DFT results

At the r²SCAN+rVV10 level, a neutral silicon vacancy defect in SiAsN₃ in No. 4 (Si-rich conditions) shows a formation energy of 6.96 eV.
At the DFT-r2SCAN level, the (101) face of AlPd₂Pr in No. 62 shows an adsorption energy of whole H2S in r2SCAN of -0.76 eV.
According to DFT-HSE06, CuGePS in No. 29 has a volume of 19.0 Å³/atom.
At the DFT-r2SCAN level, the (114) surface of Pt4Cu3Si in I4/mmm shows an adsorption energy of whole H2S in r2SCAN of -0.79 eV.
According to r²SCAN+rVV10, MgAg₂GeSe₄ in No. 82 has an energy of the cheapest swap of two unlike atoms of 0.27 eV.
According to DFT-r2SCAN, Cu₇Ni₅ in No. 164 (remark: the magnetic order is undecided) has a largest atomic moment of 0.84 μB, a magnetisation of 0.31 T, a size of the spin polarisation at Fermi level of 56 % and a lead of parallel spins over the best other order of 0.0 meV per magnetic atom.
At the r²SCAN+rVV10 level, Cu₅Sm₄P₇ in No. 121 shows a formation energy of -0.94 eV/atom.
According to DFT-r2SCAN, the (111) surface of HfTaV4 in F-43m has a surface energy of 2.44 J/m2.
At the r²SCAN+U level, the (112) face of VNdO₃ in No. 11 (remark: 4f levels left out) shows an ionization energy of 4.39 eV.
According to r²SCAN+rVV10, CdKSb in No. 129 has a calculated least direct gap of 0.08 eV.
At the r²SCAN+rVV10 level, NiTlS in No. 88 shows a volume of 19.4 Å³/atom.
According to a fit to the RPA's screening (on r²SCAN's bands), double perovskite barium magnesium tungstate has an inverse range of the screening of 1.44 Å⁻¹.
According to a hybrid's calculation of manganese's light (HSE06 ΔSCF on r²SCAN+U's structure, scaled to measurement), ZnLi₂SiS₄ in No. 82 has an energy of Mn²⁺'s emission of 1.992 eV.
At the DFT-r2SCAN level, V₂ZrSe₄ in No. 12 shows a density of 5.62 g/cm³, an energy above competing phases of 43 meV/atom and a cohesive energy of 4.83 eV/atom.
According to r²SCAN+rVV10, the (010) face of AuLa₄Te₃ in No. 65 has a surface energy of 0.68 J/m2.
According to r²SCAN+U+rVV10, VTi₂O₄ in No. 43 has a shear modulus of 87 GPa and a Young's modulus of 225 GPa.